Computed values

| compound | space group | theory | result | observed |
|---|---|---|---|---|
| CoCuAg2 | #225 | DFT (PBEsol) | magnetization M 0.38 Bohr magnetons per atom | - |
| BaAu2 | #191 | DFT (PBEsol) | cell volume per atom 27.1 A^3/atom | volume 27.44 Å³/atom (diffraction) |
| WGeTa | #107 | DFT (PBEsol) | bulk modulus 223 GPa | - |
| Ga2AlP2As | #119 | PET-OMAD-S (machine-learned potential) | Hill shear modulus 42.06 GPa; Young's modulus (Voigt–Reuss–Hill average) 106.2 GPa; elastic modulus C11 138.8 GPa; elastic modulus C12 29.71 GPa; elastic modulus C13 56.11 GPa; elastic modulus C33 111.2 GPa | - |